Crystal & Space group & Case & Theory & Result & lab value \\
\hline
ordered Mg$_{0.75}$Zn$_{0.25}$O & No. 65 & - & N12-SX & computed band-gap energy 5.43 eV & - \\
Po & R-3m & - & PET-MAD-S 1.6 (machine-learned potential) & volume per atom 36.8 Å^3/atom & volume = 36.61 Å³/atom (diffraction) \\
Fe$_5$GaSn$_2$ & No. 123 & - & PBEsol+DMFT & maximum long-time d-shell magnetic moment in the paramagnetic phase 2.498 μB; maximum short-time (τ = 0) d-shell moment 2.699 μB & - \\
Eu2H3Cl & P-3m1 & +2.4% biaxial strain in the (0001) plane, other dimensions held & LDA & computed band-gap energy 0.00 eV & - \\
Ca$_2$Pd$_2$Al & No. 43 & - & PET-OMat-S (machine-learned potential) & ΔE$_f$ -0.76 eV/atom & - \\
Cs2RuCl5Br & I4mm & +0.75% uniaxial strain along [100] & AM05 & density of states N(E) averaged over approximately E$_F$ ± 0.2 eV 0.770 states/eV per atom; degree of spin polarisation around E$_F$ -99.99 %; largest local magnetic moment (spin contribution) 1.412 μB & - \\
C4HN5 & P21/c & - & rVV10 & electron band mass 2.40 m0 & - \\
In$_6$AlAs$_6$P & No. 160 & (0001) in-plane biaxial strain of -2% & PBEsol & volume per atom 26.3 Å^3/atom & - \\
U$_2$Pd$_2$Sn & No. 127 & - & r2SCAN & total magnetic moment per atom 1.03 μ_B/atom & - \\
Hf$_2$TaTiO$_8$ & No. 21 & - & LDA & total magnetic moment per atom 0.06 μ_B/atom & - \\
C$_{26}$H$_{10}$N$_4$Te$_4$ & No. 2 & - & HSE06+D3(BJ) & computed direct gap E$_g$,dir 0.549 eV; hole effective mass (harmonic mean over directions) 1.081 m0 & - \\
Co$_3$Pt$_5$ & No. 65 & without spin polarization & SOGGA11 & density of states N(E) averaged over approximately E$_F$ ± 0.4 eV 2.129 states/eV per atom; total energy with respect to the ferromagnetically initialised solution 317.0 meV per Co atom & - \\